Computed values

| crystal | symmetry | system | experimental value | method | result |
|---|---|---|---|---|---|
| CsInTe2 | C2/c, #15 | at the r2SCAN+rVV10 geometry | - | B3LYP | theoretical Eg^dir 2.62 eV |
| chalcopyrite AgInS2 | - | - | - | DFT (PBEsol) | enthalpy of formation -0.4 eV atom⁻¹ |
| AlVTe2O8 | P2_1/c, #14 | at the r2SCAN+rVV10 geometry | band gap 2.9 eV (UV-vis diffuse reflectance) | hybrid DFT (HSE06) | theoretical Eg^dir 3.94 eV |
| olivine LiMgPO4 | - | - | - | r2SCAN0 | optical dielectric constant 2.48 |
| CeRhAs | Pnma | - | - | r2SCAN+D3 | effective isotropic shear modulus μ 34.9 GPa; Young's modulus of a randomly oriented polycrystal 94.4 GPa; Poisson coefficient ν in the isotropic approximation 0.354; elastic constant C11 109 GPa; elastic constant C12 56.6 GPa; elastic constant C13 80.5 GPa |
| AuBe5-type ZrNi5 | - | - | - | vdW-DF2 | atomic volume 14 Å^3/atom |
| chalcopyrite CdSnP2 | I-42d, #122 | - | a = 5.9, c = 11.518 Å (chalcopyrite, 298 K) | OFR2 | a-axis lattice constant 5.904 angstrom; c lattice constant 11.562 angstrom |
| rutile TiO2 | - | single point on the r2SCAN geometry | smallest direct gap 3.2 eV (rutile) | mBJ | theoretical Eg^dir 2.58 eV |
| Ni3Sn-type Sc3In | - | - | a = 6.421, c = 5.183 Å (D0_19) | r2SCAN+D4 | a-axis lattice constant 6.381 angstrom; c lattice constant 5.198 angstrom |
| RbBi2 | Fd-3m, #227 | - | - | HSE06+D3 | enthalpy of formation -0.4 eV atom⁻¹ |
| CrCl2 | Pnnm | - | formation enthalpy -94.56 kcal/mol, or -1.367 eV/atom (298 K) | optB88-vdW | enthalpy of formation -1.2 eV atom⁻¹ |
| monoclinic Cu6Sn5 | - | - | - | DFT (r2SCAN) | cohesive energy 3.57 eV atom⁻¹ |